First-principles data

Crystal & Space group & Case & Theory & Remark & Result & experiment \\
\hline
LiBi & Pm$\bar{3}$m & - & PBEsol & doubtful & total-energy difference E − E_P4/mmm 3.89 meV/atom & - \\
SnFe$_{3}$ & Pm$\bar{3}$m & - & LDA & - & C12 170.0 GPa; C44 107.3 GPa; maximum spin magnetic moment on a single atom 2.147 Bohr magnetons; Voigt-Reuss-Hill Poisson ratio ν$_{VRH}$ 0.343; speed of sound (longitudinal, polycrystalline) 5.511 km s⁻¹; shear sound speed (polycrystalline) 2.697 km s⁻¹ & SnFe3 (P63/mmc): ordered moment = 2.27 μB (single crystal, for Fe, 2 K, SQUID saturation magnetisation per Fe) \\
WPO$_{5}$ & C2/c & - & PET-MAD-S 1.6 (machine-learned potential) & doubtful: it relaxed to a cell whose proportions differ from the given one's by over 8% & G$_{VRH}$ 55.35 GPa; E$_{VRH}$ 133.7 GPa; Voigt-Reuss-Hill Poisson ratio ν$_{VRH}$ 0.208; speed of sound (longitudinal, polycrystalline) 5.146 km s⁻¹; shear sound speed (polycrystalline) 3.125 km s⁻¹; θ$_{D}$^el 444.9 K & - \\
Hf2AuAg & Pmma & - & PBEsol & - & mean atomic volume 18.7 A^3/atom & - \\
NbPtSSe$_{3}$ & P3m1 & - & rVV10 & without LO-TO splitting & highest phonon wavenumber at q = 0 (without LO–TO splitting) 321 cm⁻¹ & - \\
ScAgZn6 & P4/mmm & - & PBEsol & - & mean atomic volume 15.2 A^3/atom & - \\
tetragonal cesium lead bromide & - & -1% axial strain in the [001] direction & HSE06 & - & ⟨ε$_{⊥}$⟩ 0.309 % & - \\
LiCuSe & P6$_{3}$/mmc & - & HSE06 & - & calculated E$_{g}$ 1.68 eV & - \\
SiCl4 & I-43m & at 0.5 GPa & HSE06+BSE & - & binding energy of the lowest zero-momentum exciton 2.770 eV; energy of the first bright exciton 5.699 eV; lowest photon energy hν with α ≥ 10 μm⁻¹ 5.549 eV; R(589 nm) 6.432 %; index of refraction n for 589 nm light 1.680 & - \\
Ru$_{3}$Ga$_{2}$B$_{2}$ & Cmmm & +3.6% axial strain in the [001] direction & r2SCAN & - & DOS near E$_{F}$ (about ±0.2 eV) 0.506 states/eV per atom; energy difference ΔE with respect to the unstrained lattice 10.15 meV/atom; σ$_{uniaxial}$ (tensile > 0) 5.412 GPa & - \\
YRh$_{4}$Si$_{6}$ & I$\bar{4}$2m & - & r2SCAN & - & formation energy -0.74 eV per atom & - \\
Pb$_{4}$Sn$_{2}$S$_{3}$Se$_{3}$ & Cm & - & evGW@r2SCAN & doubtful & calculated E$_{g}$ 0.15 eV & - \\
PtSn4-type IrSn$_{4}$ & - & - & r2SCAN & - & mean atomic volume 23.2 A^3/atom & IrSn4 (I41/acd): volume = 22.66 Å³/atom (diffraction) \\
Rb$_{2}$HCl & P4/mmm & - & rVV10 & - & θ$_{D}$^el 190.6 K & - \\
ordered W$_{0.25}$Mo$_{0.75}$Se$_{2}$ & P$\bar{6}$m2 & - & r2SCAN+D3(BJ) & - & mean atomic volume 20.5 A^3/atom & - \\
Ti$_{3}$RuZn$_{2}$ & P4/mmm & - & r2SCAN+rVV10 & - & DOS near E$_{F}$ (about ±0.2 eV) 0.401 states/eV per atom & - \\